DFT results

Calculations on BaCa3Sn2Sb4 [C2] (at p = 2 GPa) with mBEEF yield a near-Fermi-level density of states (DOS, window half-width ≈ 0.2 eV) of 0.348 states/eV per atom.
With HSE03, we obtain for Ba5Bi2OSe [P4/mmm] a calculated band-gap energy of 0.91 eV.
Experimentally, NiPtF6 (R-3) has a volume of 12.00 Å³/atom (diffraction). With r²SCAN, we obtain for NiPtF6 [P312] an atomic volume of 11.5 A^3/atom.
Calculations on C3H9IGe [P21/m] with rVV10 yield a formation enthalpy of -0.25 eV atom⁻¹.
With PBEsol, we obtain for PdAgZnAl [P42/mmc] (remark: doubtful) a near-Fermi-level density of states (DOS, window half-width ≈ 0.4 eV) of 0.250 states/eV per atom and a total energy with respect to the F-43m-ordered phase of 0.360 meV per atom.
With LDA, we obtain for In4N2AsSb [P3m1] a calculated band-gap energy of 0.00 eV.
With WC, we obtain for FeAu7 [Fm-3m] a near-Fermi-level density of states (DOS, window half-width ≈ 0.2 eV) of 0.976 states/eV per atom, a spin polarization P close to the Fermi level of -66.67 % and a largest atomic spin magnetic moment of 3.082 μB.
Calculations on IrRu3 [Pm-3m] with rMS-RPBEl yield a near-Fermi-level density of states (DOS, window half-width ≈ 0.2 eV) of 0.876 states/eV per atom and an average electron speed at the Fermi level of 6.446 10⁵ m/s.
With PBEsol+D3(BJ), we obtain for CSe2 [P42/mnm] (at 0.5 GPa) a Voigt–Reuss–Hill shear modulus of 5.82 GPa, a Young's modulus (Voigt–Reuss–Hill average) of 15.77 GPa and a ν_VRH of 0.355.
With LAK, we obtain for MgLaNi2Al2 [P-3m1] a near-Fermi-level density of states (DOS, window half-width ≈ 0.2 eV) of 0.603 states/eV per atom.
With HSE03, we obtain for Ag3AsSe4 [P-43m] (remark: doubtful) a near-Fermi-level density of states (DOS, window half-width ≈ 0.2 eV) of 0.267 states/eV per atom.
Calculations on Mg4GaSn5 [P4/mmm] with r2SCAN+rVV10 yield a reflectance at 589 nm of 71.61 %, a refractive index at 589 nm of 2.523, an extinction coefficient at 589 nm of 4.810, a refractive index at 193 nm of 0.227 and an extinction coefficient at 193 nm of 2.090.